First-principles data

## Zn<sub>3</sub>V<sub>2</sub>O<sub>8</sub> (P-1)
evGW0@r2SCAN results
theoretical band gap: 5.46 eV
experiment: Zn3V2O8 (Cmce): band gap 2.96 eV (powder, UV-vis absorption edge with integrating sphere)

## CdZnSi<sub>2</sub>P<sub>4</sub> (I-4)
PET-MAD-S 1.6+D3(BJ) (machine-learned potential) results
shear modulus (Hill average): 45.93 GPa
Young's modulus (Hill average): 116.4 GPa
elastic constant C11: 126.8 GPa
elastic constant C12: 60.76 GPa
elastic constant C13: 64.05 GPa
elastic constant C33: 118.0 GPa

## La3CoSb (Pm-3m)
HISS results
lowest optical phonon at the zone centre (negative if imaginary): 66.06 cm⁻¹

## wurtzite ZnO (P6<sub>3</sub>mc), -2% (10-10) biaxial strain
WC results
theoretical band gap: 0.69 eV
experiment: unstrained ZnO (P63mc): band gap 3.2 eV (300 K)

## Mo2CP (P63/mmc)
PBEsol results
elastic constant C33: 380.6 GPa
elastic constant C44: 130.9 GPa
Poisson's ratio (Hill average): 0.320
longitudinal speed of sound in a polycrystal: 6.518 km/s
transverse speed of sound in a polycrystal: 3.353 km/s
elastic Debye temperature: 484.2 K

## RhAgCu2 (Fm-3m)
r2SCAN+D3(BJ) results
formation energy: 0.13 eV per atom

## InSeS (P21/c)
r2SCAN+D3(BJ) results
hole mass (harmonic mean over directions): 0.973 m_e

## Ta<sub>2</sub>TiCN<sub>2</sub> (Ama2)
HISS+SOC results
theoretical band gap: 0.00 eV

## TaIr (I41/amd)
PET-OMAD-S (machine-learned potential) results
lowest optical phonon at the zone centre (negative if imaginary): 101.5 cm⁻¹

## Mg3Cu2In (P4/mmm)
PBEsol results
volume: 17.5 Å³ per atom

## Rh<sub>3</sub>NiGa<sub>2</sub> (P-3m1)
r2SCAN results
lattice constant a: 4.206 Å
lattice constant c: 5.152 Å
density: 10.66 g/cm³
mean distance to the nearest neighbour: 2.541 Å

## MgZnSSe (Pmm2), +1% (001) biaxial strain
HSE12 results
volume: 22.9 Å³ per atom

## SrZrP<sub>2</sub>O<sub>8</sub> (P-3m1)
LDA results
volume: 13.4 Å³ per atom

## Sn<sub>3</sub>GeSe<sub>4</sub> (Pm), [010] axis strained uniaxially by -1.5%
rVV10 results
energy relative to the unstrained cell: 0.828 meV/atom
uniaxial stress, positive in tension: -0.654 GPa

## TaCuAl (Imma)
PBEsol results
density of states within about 0.2 eV of the Fermi level: 0.517 states/eV per atom
shear modulus (Hill average): 115.2 GPa
Young's modulus (Hill average): 286.0 GPa
Poisson's ratio (Hill average): 0.241
longitudinal speed of sound in a polycrystal: 5.637 km/s
transverse speed of sound in a polycrystal: 3.295 km/s

## Cs2PbCl2At2 (I4/mmm), +2% uniaxial strain along [110]
HSE06 results
theoretical band gap: 3.04 eV